Computed values

[PET-OMat-S (machine-learned potential)] monoclinic Li₂GaVO₄ in C2/m, no. 12: lowest zone-centre optic mode frequency (negative when imaginary) = 164.9 cm^-1
[PET-MAD-S 1.6 (machine-learned potential)] tetragonal LaYSb₂ in P4/mmm, no. 123: lowest zone-centre optic mode frequency (negative when imaginary) = 51.23 cm^-1
[MACE-MPA-0 (machine-learned potential)] In2GaAlO6 in Cm: lowest zone-centre optic mode frequency (negative when imaginary) = 71.52 cm^-1
[MACE-MPA-0 (machine-learned potential)] tetragonal Sn₂Pb₃Ge₅ in I-4m2, no. 119: lowest zone-centre optic mode frequency (negative when imaginary) = 27.43 cm^-1
[PBEsol] orthorhombic Cs₂PdBr₃Cl in Amm2, no. 38: lowest zone-centre optic mode frequency (negative when imaginary) = 50.85 cm^-1
[r²SCAN] hexagonal tungsten carbide in P-6m2, no. 187: lowest zone-centre optic mode frequency (negative when imaginary) = 566.5 cm^-1
[LDA] Al2S2Se in P-3m1: lowest zone-centre optic mode frequency (negative when imaginary) = -115.3 cm^-1
[PBE] hexagonal HfSi₂C₃ in P6₃mc, no. 186: lowest zone-centre optic mode frequency (negative when imaginary) = -30.30 cm^-1
[EAM (force field)] tetragonal Fe₅Co₄Pd in P4/m, no. 83: lowest zone-centre optic mode frequency (negative when imaginary) = 102.1 cm^-1
[PBEsol] hexagonal lanthanum oxysulfide in P-3m1, no. 164, +2.4% biaxial strain in the (11-20) plane: lowest zone-centre optic mode frequency (negative when imaginary) = 97.93 cm^-1, ε∞ (isotropic average) = 5.355, direction-averaged n(0) = 2.314; vs measured: unstrained La2O2S (P-3m1): electronic permittivity = 4.67; unstrained La2O2S (hexagonal, P-3m1): refractive index = 2.2 (single crystal)
[PBEsol] B2NP in R3m: lowest zone-centre optic mode frequency (negative when imaginary) = 289.5 cm^-1
[PET-MAD-S 1.6 (machine-learned potential)] tetragonal zirconium silicon sulfide (ZrSiS) in P4/nmm, no. 129, +1.6% uniaxial strain along [100]: lowest zone-centre optic mode frequency (negative when imaginary) = 130.3 cm^-1
[SevenNet-0 (machine-learned potential)] tetragonal HfNbCN in P4/mmm, no. 123, +0.5% biaxial strain in the (001) plane: lowest zone-centre optic mode frequency (negative when imaginary) = 88.73 cm^-1
[rigid-ion Morse (force field)] trigonal Mn₂CoO₃ in P-3m1, no. 164 (remark: doubtful: it relaxed to a cell whose proportions differ from the given one's by over 8%): lowest zone-centre optic mode frequency (negative when imaginary) = 122.6 cm^-1
[LDA] rhombohedral indium sulfide (In₂S₃) in R-3m, no. 166, +1.5% biaxial strain in the (0001) plane: lowest zone-centre optic mode frequency (negative when imaginary) = -95.16 cm^-1
[LAK] Mg3Sb2 in P-3m1: lowest zone-centre optic mode frequency (negative when imaginary) = 74.57 cm^-1
[PBEsol] tetragonal Sc₃Y₂N₅ in I4/mmm, no. 139: lowest zone-centre optic mode frequency (negative when imaginary) = 127.0 cm^-1
[PET-OMAD-S+D3(BJ) (machine-learned potential)] hexagonal Ca₂Cl₃Br in P-6m2, no. 187: lowest zone-centre optic mode frequency (negative when imaginary) = 28.90 cm^-1
[AM05] CdPbSSe in R3m, on the lattice of MgPbSSe: lowest zone-centre optic mode frequency (negative when imaginary) = 72.31 cm^-1
[PET-MAD-S 1.6 (machine-learned potential)] orthorhombic MgHgH₃F in Amm2, no. 38: lowest zone-centre optic mode frequency (negative when imaginary) = -768.7 cm^-1
[PBEsol] rhombohedral Sc₂GaAlO₆ in R3, no. 146: lowest zone-centre optic mode frequency (negative when imaginary) = 180.4 cm^-1, ε∞ (isotropic average) = 4.402, direction-averaged n(0) = 2.098, birefringence Δn (ne − no) = -0.072
[r²SCAN+D3(BJ)] trigonal Sc₂InN₃ in P-3m1, no. 164, +3% biaxial strain in the (0001) plane: lowest zone-centre optic mode frequency (negative when imaginary) = 117.5 cm^-1, ε∞ (isotropic average) = 8.554
[PBEsol] trigonal CdSiMoO₆ in P312, no. 149, +2.4% uniaxial strain along [1-100]: lowest zone-centre optic mode frequency (negative when imaginary) = -38.04 cm^-1, ε∞ (isotropic average) = 5.476, direction-averaged n(0) = 2.340
[PET-MAD-S 1.6 (machine-learned potential)] rhombohedral Ge₃Si in R-3m, no. 166: lowest zone-centre optic mode frequency (negative when imaginary) = 53.10 cm^-1
[r²SCAN] tetragonal KMgP in P4/nmm, no. 129, -4.5% biaxial strain in the (110) plane: lowest zone-centre optic mode frequency (negative when imaginary) = 101.7 cm^-1, ε∞ (isotropic average) = 5.340, direction-averaged n(0) = 2.311
[PBEsol] tetragonal ThIr₂Si₂ in P4/nmm, no. 129: lowest zone-centre optic mode frequency (negative when imaginary) = 79.22 cm^-1
[PBE] vaterite calcium carbonate (Ama2 model), at 10 GPa: lowest zone-centre optic mode frequency (negative when imaginary) = 99.04 cm^-1, ε∞ (isotropic average) = 2.956, direction-averaged n(0) = 1.719; vs measured: CaCO3 (calcite) at ambient pressure: refractive index = 1.658 (at 589 nm, one index of a birefringent crystal); CaCO3 (calcite, R-3c) at ambient pressure: electronic permittivity = 2.182 (along c, extrapolated from visible refractive index, refractive index dispersion)
[PBE+D3(BJ)] CdI2-type tin diselenide, -1.5% uniaxial strain along [1-100]: lowest zone-centre optic mode frequency (negative when imaginary) = 122.2 cm^-1
[PBEsol] hexagonal InAlO₃ in P6₃/mmc, no. 194, at 3 GPa: lowest zone-centre optic mode frequency (negative when imaginary) = 91.98 cm^-1
[PBEsol] orthorhombic BST50 (BaSrTi₂O₆) in Amm2, no. 38, +2.4% biaxial strain in the (001) plane: lowest zone-centre optic mode frequency (negative when imaginary) = -201.6 cm^-1
[MACE-MPA-0 (machine-learned potential)] rhombohedral PtRhCo₂ in R-3m, no. 166: lowest zone-centre optic mode frequency (negative when imaginary) = 71.16 cm^-1
[LDA] wurtzite SiGe, -3.6% uniaxial strain along [0001]: lowest zone-centre optic mode frequency (negative when imaginary) = 57.04 cm^-1